First-principles data

We ran PET-OMat-S (machine-learned potential) on Nb5Al (Cmmm) and found that its average volume per atom is 17.9 A^3/atom. We ran AM05 on Ta2Ti3CN4 (P3m1) and found that its average volume per atom is 10.2 A^3/atom. When Ga<sub>3</sub>Al<sub>2</sub>P<sub>2</sub>Sb<sub>3</sub> (R3m, rhombohedral) is calculated with r²SCAN, the average volume per atom is 25.3 A^3/atom. In the lab, unstrained NiSi2 (Fm-3m) shows a volume of 13.17 Å³/atom (diffraction). When CaF2-type nickel disilicide (+2% biaxial strain in the (001) plane) is calculated with HSE06, the average volume per atom is 13.1 A^3/atom.